Formula, Symmetry, System, Method, Remark, Result, experimental value
Si3Ge3N8, Pm, +1% biaxial strain in the (001) plane, DFT-LDA, -, hole mass (harmonic mean over directions) 1.153 m_e, -
B1 BaS, -, "+2% [001] uniaxial strain, lateral dimensions fixed", GGA-PBEsol, -, static dielectric constant 15.5, unstrained BaS (Fm-3m): static permittivity = 11.3
cubic HfO6Pb2Ti, Fm-3m, under biaxial strain of +1.5% in the (001) plane, GGA-PBEsol, -, calculated band gap 2.27 eV, -
Hf2VN3, P2/m, -, GGA-PBEsol, -, net magnetic moment 0.22 μB/atom, -
1T-SnSe2, P-3m1, -, DFT-LDA, -, volume 24.5 Å³/atom, volume = 25.64 Å³/atom (diffraction)
monoclinic Hg2SSe, Cm, -, GGA-PBEsol, -, lattice constant a 15.72 Å; lattice constant b 4.256 Å; lattice constant c 7.377 Å; density 7.797 g/cm³; mean distance to the nearest neighbour 2.582 Å; β of the conventional cell 117.9 °, -
rhombohedral AlO3Sc, R32, at the lattice parameters of GaAlO3, GGA-PBEsol, doubtful, mean electron effective mass 5.14 m_e, -
B1 CsI, -, under biaxial strain of +3% in the (001) plane, GGA-PBEsol, -, volume 58.9 Å³/atom, unstrained CsI (Pm-3m): volume = 47.62 Å³/atom (diffraction)
tetragonal BrCsKNO8, I-4m2, at the lattice parameters of CsKNO8I, GGA-PBE, "doubtful: the average over energy may be far from the value at the Fermi level itself, and can even change the other way", density of states within about 0.4 eV of the Fermi level 0.639 states/eV per atom, -
ZnPb3O4, P4mm, +1% uniaxial strain along [100], PET-OMAD-S+D3(BJ) (machine-learned potential), -, volume 16.8 Å³/atom, -
tetragonal Mg3O4Zn, P4/mmm, under 5 GPa, GGA-PBEsol, -, lattice constant a 2.963 Å; lattice constant c 8.369 Å; density 4.572 g/cm³; mean distance to the nearest neighbour 2.083 Å; shortest distance from O to its first shell of neighbours 2.070 Å; longest distance from O to its first shell of neighbours 2.115 Å, -
high quartz (O2Si), -, under biaxial strain of +0.5% in the (0001) plane, non-SCC DFTB (tight binding), -, volume 13.1 Å³/atom, unstrained O2Si (P6222): volume = 13.23 Å³/atom (diffraction)
Ru5Rh, P-3m1, -1.2% biaxial strain in the (0001) plane, PBE+SOC, -, density of states within about 0.4 eV of the Fermi level 0.935 states/eV per atom, -
trigonal InN6Sc2Y3, P3m1, -, r²SCAN, -, mean electron effective mass 0.38 m_e, -
trigonal S3TeWZr, P3m1, -, SCAN, -, calculated band gap 0.00 eV, -
rhombohedral K2NbO6Ta, R3m, "biaxially strained by +4.5% in the (0001) plane, cell otherwise fixed", PW91, -, calculated band gap 2.61 eV, unstrained KTa0.5Nb0.5O3 (alloy): band gap = 3.6 eV
hexagonal InNi2, P63/mmc, under 10 GPa, vdW-DF-cx, "doubtful: the average over energy may be far from the value at the Fermi level itself, and can even change the other way", density of states within about 0.2 eV of the Fermi level 0.650 states/eV per atom, -
rock-salt ZrN, Fm-3m, -, PBEsol+SOC, -, density of states within about 0.2 eV of the Fermi level 0.334 states/eV per atom; mean Fermi velocity 10.12 10⁵ m/s, -
trigonal Se7TeW4, P3m1, -, GFN1-xTB (tight binding), -, volume 18.9 Å³/atom, -
trigonal As2O6Sr, P-31m, under 4 GPa, GGA-PBE, -, calculated band gap 4.03 eV, -
Ta3Mn3Sb2, Pmm2, -1.2% biaxial strain in the (010) plane, PET-OMat-S (machine-learned potential), -, "energy relative to the unstrained cell 3.990 meV/atom; mean in-plane stress, positive in tension -3.138 GPa", -
trigonal Se2Te2WZr, P3m1, at the lattice parameters of WMoSe2Te2, r²SCAN, -, density of states within about 0.2 eV of the Fermi level 0.418 states/eV per atom, -
monoclinic AgFeNa2O3, P21/c, -, PBE+U, -, largest spin moment on one atom 4.160 μB, -
trigonal BiLaO6Ti, P312, -, SevenNet-l3i5 (machine-learned potential), without LO-TO splitting, highest zone-center phonon frequency 611 cm-1, -